| formula | space group | system | theory | result | experimental value |
|---|---|---|---|---|---|
| Ba4SbCl5 | Immm | - | BLYP | formation energy -2.44 eV per atom | - |
| In3Al2P3As2 | Imm2 | -2% biaxial strain in the (001) plane | r2SCANh | computed smallest direct gap 1.780 eV | - |
| RhSn2 | Fm-3m | - | rSCAN | formation energy -0.39 eV per atom | - |
| Sn₂Ti | I4/mmm | - | HISS | density of states within about 0.2 eV of the Fermi level 0.796 states/eV per atom; mean Fermi velocity 5.280 10⁵ m/s | - |
| lanthanum tantalate | Cmc2₁ | ε_biax = -3% in the (100) plane | DD-RSH-CAM | computed band gap 5.89 eV | - |
| TlNaFr₂F₆ | Fm3̄m | - | r²SCAN | lowest optical phonon at the zone centre (negative if imaginary) 57.52 cm⁻¹ | - |
| SrNi2As2 | I4/mmm | +1.5% biaxial strain in the (100) plane | HSE12s | computed band gap 0.00 eV | unstrained SrNi2As2 (I4/mmm): band gap 0 eV (a metal, no gap) |
| Ag4IrCu | I422 | - | r²SCAN | formation energy 0.35 eV per atom | - |
| SiGe | P6₃mc | ε_biax = +1% in the (101̄0) plane | HSE06 | lattice constant c 12.99 Å; density 3.853 g/cm³; mean distance to the nearest neighbour 2.405 Å; shortest distance from Ge to its first shell of neighbours 2.405 Å; longest distance from Ge to its first shell of neighbours 2.439 Å; strain normal to the (10-10) plane -0.422 % | - |
| Rb₄SeS₅ | Cm | - | PBEsol | transverse speed of sound in a polycrystal 1.710 km/s; elastic Debye temperature 183.1 K | - |
| MgCu₂SiSe₂Te₂ | C2 | - | GW (G₀W₀@r2SCAN) | computed band gap 1.55 eV | - |
| L12 trititanium aluminide | - | - | LDA | density of states within about 0.2 eV of the Fermi level 0.917 states/eV per atom | - |